crystal, space group, system, theory, cell volume per atom [Å³ per atom], experimental value
NbAs, I41md, -2.25% uniaxial strain along [110], HSEsol, 16.7, unstrained NbAs (I41md): volume = 17.39 Å³/atom (diffraction)
CuAgSb2N4, #82, -, DFT-r2SCAN, 14.4, -
Nb5MoRu4, #123, -, vdW-DF3-opt2, 15.8, -
GaGeS3, #162, -, HSE06+D3(BJ), 19.7, -
Ta3VCo2, Fmm2, +0.5% uniaxial strain along [001], DFT-r2SCAN, 14.6, -
V2WC2, Cmc21, -, SevenNet-l3i5 (machine-learned potential), 10.4, -
Y4Ag3Hg, #123, -, DFT-PBEsol, 23.4, -
CaAl2As2, R-3m, -, PET-OMat-S (machine-learned potential), 23.7, -